Computed values

formula & symmetry & system & method & remark & result & experimental value \\
\hline
MnRuCoGa & F$\bar{4}$3m & - & DFT-PBEsol & without LO-TO splitting & highest optical phonon frequency at Γ 250 1/cm & - \\
CaB$_{2}$GeO$_{6}$ & R$\bar{3}$ & gallium dopant on a germanium site (Ga$_\text{Ge}$), 1 in every 4 substituted & hybrid DFT (HSE06) & doubtful: it includes the strain energy of another functional's geometry & substitution energy E$_{sub}$ 2.59 eV & - \\
potassium tantalum oxide & Amm2 & - & HSEsol & doubtful & hole effective mass (harmonic mean over directions) 1.378 m0 & - \\
Sc3RuGa2Al3 & P-62m & (10-10) surface, 5.7 Å film & HSEsol & - & D(E) averaged from about 0.2 eV below to about 0.2 eV above E$_{F}$ 0.831 states/eV per atom & - \\
HgZnS$_{2}$(11$\bar{2}$0) surface & R3m & slab thickness = 7.9 Å & DFT (r2SCAN) & - & surface energy σ 0.29 J m⁻² & - \\
MgV$_{2}$O$_{4}$ & I4$_{1}$/amd & - & r2SCAN+D3(BJ)-ATM & doubtful: the run may have ended in a false, metastable or unconverged electronic or spin state & D(E) averaged from about 0.4 eV below to about 0.4 eV above E$_{F}$ 0.447 states/eV per atom & - \\
HfTaAl$_{4}$ & F$\bar{4}$3m & zirconium dopant on a hafnium site (Zr$_\text{Hf}$), 1 in every 4 substituted & MS0 & - & D(E) averaged from about 0.4 eV below to about 0.4 eV above E$_{F}$ 0.446 states/eV per atom & - \\
Cd$_{5}$ZnSe$_{4}$Te$_{2}$ & Cm & neutral vacancy on the cadmium sublattice (V$_\text{Cd}$) (site 4 of 5), cell size N$_{atoms}$ = 36 & hybrid DFT (HSE06) & - & calculated widest DOS gap near the Fermi level E$_{F}$ 1.525 eV; calculated highest occupied to lowest unoccupied eigenvalue gap 0.000 eV & - \\
Ta$_{2}$W$_{5}$MoN$_{8}$ & P1 & neutral vacancy on the tungsten sublattice (V$_\text{W}$) (site 2 of 5), cell size N$_{atoms}$ = 32 & DFT (r2SCAN) & - & average outward movement of the atoms coordinating the defect site 0.070 Å; maximum host-atom displacement Δr$_{max}$ 0.131 Å & - \\
CrGaB2O6 & R-3 & Si substituting for B, 1 in 8 & DFT (r2SCAN) & - & total magnetic moment per cell 13 μ_B; largest atomic spin magnetic moment 3.336 μ_B & - \\
MgLa$_{2}$Zn & Fm$\bar{3}$m & neutral zinc on the magnesium site (Zn$_\text{Mg}$), cell size N$_{atoms}$ = 32 & MS-B86bl & - & D(E) averaged from about 0.4 eV below to about 0.4 eV above E$_{F}$ 0.943 states/eV per atom & - \\
MnNiSe$_{4}$ & C2/m & - & hybrid DFT (HSE06) & doubtful & largest atomic spin magnetic moment 3.526 μ_B & - \\
CsCl-type BeTi & - & zirconium dopant on a titanium site (Zr$_\text{Ti}$), 1 in every 32 substituted & hybrid DFT (HSE06) & - & calculated highest occupied to lowest unoccupied eigenvalue gap 0.000 eV & - \\
Hf$_{4}$AuSnN$_{2}$(11$\bar{2}$0) surface & P$\bar{6}$m2 & slab thickness = 4.8 Å & DFT-PBEsol & - & surface energy σ 1.86 J m⁻² & - \\
LaCdInGaAl$_{4}$ & P4mm & - & PET-OMAD-S (machine-learned potential) & - & highest Γ-point phonon frequency of the simulation cell 272.7 1/cm & - \\
SrAl & - & (11$\bar{2}$0) surface slab, thickness ≈ 9 Å, Ga substituted for the outermost Al & DFT (r2SCAN) & - & D(E) averaged from about 0.2 eV below to about 0.2 eV above E$_{F}$ 0.932 states/eV per atom & - \\
Tl$_{2}$ZrBr$_{6}$ & R$\bar{3}$ & niobium dopant on a zirconium site (Nb$_\text{Zr}$), 1 in every 4 substituted & rVV10 & - & total magnetic moment per cell 1 μ_B; largest atomic spin magnetic moment 0.740 μ_B & - \\
calcium pyrovanadate(110) surface & C2/m & slab thickness = 11.2 Å & DFT (r2SCAN) & - & ionization potential (IP) 7.04 eV & - \\
Y5Si3 & P63/mcm & As substituting for Si, 1 in 12 & r2SCAN+SOC & doubtful: it includes the strain energy of another functional's geometry & substitution energy E$_{sub}$ -1.43 eV & - \\
Ca2Ta2O7 & Fd-3m & - & GW (G0W0 from HSE06) & - & calculated widest DOS gap near the Fermi level E$_{F}$ 4.553 eV; calculated highest occupied to lowest unoccupied eigenvalue gap 4.553 eV & - \\
BaCuSi(100) surface & P4/nmm & slab thickness = 10.4 Å & DFT (r2SCAN) & - & average nearest-neighbor distance 2.628 Å; film thickness (nucleus to nucleus) 8.618 Å; minimum atomic pair distance r$_{min}$ 2.261 Å & - \\
SrPdSn$_{3}$ & I4mm & - & DFT (r2SCAN) & - & unit-cell parameter a 4.820 Å; c lattice constant 11.34 Å & a = 4.79, c = 11.23 Å (diffraction) \\
Hf$_{3}$VSe$_{6}$Te$_{2}$ & Pm & 2D slab, 1 ML & rVV10 & - & workfunction 5.46 eV & - \\
LaYFe$_{2}$CGe$_{2}$(010) surface & Cm & slab thickness = 6.0 Å & hybrid DFT (HSE06) & - & calculated E$_{g}$ 0.00 eV & - \\